According to PBE, RuP₂ in Pnnm, #58 (in the unit cell of RuAs₂) has a Debye temperature derived from elastic moduli of 540.4 K.
According to PBEsol, NiCoFe in Imm2, #44 has a unit cell dimension a of 2.445 Å, a lattice parameter b of 3.515 Å, a length of lattice vector c of 7.457 Å, a mass density of 8.991 g/cc, a ⟨d_NN⟩ of 2.445 Å and a shortest center-to-vertex distance in the Fe coordination polyhedron of 2.445 Å.
According to mBJ, ordered AgMg₀.₅Hg₀.₅AsS₃ in P1, #1 ([100] axis strained uniaxially by -0.75%) has a calculated E_gap of 2.15 eV.
According to MACE-MPA-0 (machine-learned potential), Sn₃ScSi₄ in Pm-3m, #221 has a V/N of 21.9 A^3/atom.
At the PBE level, GeSi₅ in P3m1, #156 ((0001)-plane biaxial strain: +2%, cell clamped out of plane) (remark: doubtful) shows an E_strained − E_unstrained of 10.95 meV/atom.
According to PBEsol, TaZrC₂ in P4/mmm, #123 ((001) in-plane biaxial strain of +0.8%) has a DOS within ~0.2 eV of E_F of 0.288 states/eV per atom, a mean magnitude of the group velocity on the Fermi surface of 7.479 10⁵ m/s, an E_strained − E_unstrained of 2.997 meV/atom and a ⟨σ_∥⟩ (tension positive) of 5.346 GPa.
At the LAK level, V₄HfN₅ in I4/m, #87 shows a DOS within ~0.2 eV of E_F of 0.503 states/eV per atom.
According to GLLB-SC, vacancy-ordered double perovskite Cs₂TeCl₆ has a calculated E_gap of 4.19 eV. Experiment gives it an optical gap of 3.15 eV (powder, 300 K, UV-vis absorption).
At the r2SCAN+rVV10 level, AgIr in Cmmm, #65 shows a DOS within ~0.2 eV of E_F of 1.053 states/eV per atom and a mean magnitude of the group velocity on the Fermi surface of 3.817 10⁵ m/s.
At the MACE-MPA-0 (machine-learned potential) level, RuZrPb₂O₆ in P4mm, #99 (pressurized to 8 GPa) shows a V/N of 13.4 A^3/atom.
At the vdW-DF-C09 level, MnRu in Amm2 shows a DOS within ~0.4 eV of E_F of 1.073 states/eV per atom.
According to PBE+U, Mo₂NiAg₂O₈ in P-1, #2 has a heat of formation of -1.50 eV/atom.